Calculated properties

Q: What does GGA-PBEsol give for CSi4 (Imm2) (+4.5% biaxial strain in the (001) plane)?
A: The average volume per atom is 16 Å³/atom.

Task: estimate the r²SCAN result for CrRuP (Pnma, #62).
Answer: average volume per atom 13 Å³/atom

Q: What does PET-OMat-S (machine-learned potential) give for wurtzite BeO (P63mc, #186) (-3.6% [1-100] uniaxial strain)?
A: The average volume per atom is 7 Å³/atom.
In experiments on unstrained BeO (P63mc), the volume is 6.90 Å³/atom (diffraction).

Q: What does GGA-PBEsol give for CaMgPb2P4 (I-4)?
A: The average volume per atom is 28 Å³/atom.

Q: What does PET-OMat-S (machine-learned potential) give for CoRh6Ni (I4/mmm)?
A: The average volume per atom is 13 Å³/atom.

Task: estimate the r²SCAN+SOC result for TaWAs2 (Imm2, #44).
Answer: average volume per atom 17 Å³/atom

Task: estimate the rSCAN result for NaSrSb (P63/mmc, #194) (+0.5% [1-100] uniaxial strain).
Answer: average volume per atom 32 Å³/atom

Task: estimate the r²SCAN result for CdPb3SSe3 (Amm2) (Pm order).
Answer: average volume per atom 27 Å³/atom

Q: What does PET-OMat-S (machine-learned potential) give for K2SnI6 (P4/mnc, #128)?
A: The average volume per atom is 44 Å³/atom.

Q: What does MACE-MPA-0 (machine-learned potential) give for Mn3Fe2Co (Cm, #8)?
A: The average volume per atom is 11 Å³/atom.

Q: What does TM give for B2 RhGa?
A: The average volume per atom is 14 Å³/atom.
Experimentally, it has a volume of 13.55 Å³/atom (diffraction).

Q: What does SG4 give for Au5In2Sn2 (P-3m1, #164) (pressure: 0.5 GPa)?
A: The average volume per atom is 21 Å³/atom.

Task: estimate the SevenNet-0 (machine-learned potential) result for HfW4Si3C8 (P3m1).
Answer: average volume per atom 12 Å³/atom

Q: What does r²SCAN give for Zr3Rh2PdAlIn2 (Amm2, #38) (ε_biax = +1% in the (001) plane)?
A: The average volume per atom is 19 Å³/atom.

Q: What does SevenNet-l3i5 (machine-learned potential) give for Pb7S5Se2 (R-3m, #166) (pressure: 6 GPa)?
A: The average volume per atom is 25 Å³/atom.

Task: estimate the r²SCAN result for RbZn4As3 (P4/mmm, #123).
Answer: average volume per atom 22 Å³/atom
In experiments on it, the volume is 22.52 Å³/atom (200 K, diffraction).